DFT results

DFT (LDA) predicts that orthorhombic SNF₃ (Pnma) (at p = 4 GPa) has a volume of 11.2 Å³ per atom.

DFT-HSE06 gives Ba2SrAlO (P4/mmm) a volume of 31.2 Å³ per atom.

DFT-r2SCAN gives tetragonal RuV₅Si₂ (P4̄m2) a volume of 12.7 Å³ per atom.

vdW-DF2 predicts that trigonal Pt₃Co₄Fe₃ (P3m1) has a volume of 14.1 Å³ per atom.

DFT-PBEsol predicts that orthorhombic ZnIr₂Sc₂ (Immm) has a volume of 17.2 Å³ per atom.

DFT-r2SCAN gives rhombohedral WTeO₆ (R3̄) a volume of 12.1 Å³ per atom.

DFT-PBEsol gives monoclinic Lu₃Y₂LaO₉ (Cm) a volume of 13.5 Å³ per atom.

DFT-HSE06 predicts that orthorhombic dicalcium stannate (Pbam) (under biaxial strain of +2% in the (100) plane) has a volume of 13.5 Å³ per atom. In the lab, unstrained Ca2SnO4 (Pbam) shows a volume of 13.02 Å³/atom (diffraction).

DFT-PBEsol gives C11b Cr2Al (I4/mmm) (-1% uniaxial strain along [100]) a volume of 12.2 Å³ per atom.

HSE06+D3(BJ) gives In4PbGe3Te4 (Pm) (+0.75% biaxial strain in the (001) plane) a volume of 31.3 Å³ per atom.

TPSS gives hexagonal NbWCd₂N₄ (P6̄m2) a volume of 11.9 Å³ per atom.

DFT-PBEsol gives Ba4CuAgIn2O8 (I4/mmm) a volume of 18.5 Å³ per atom.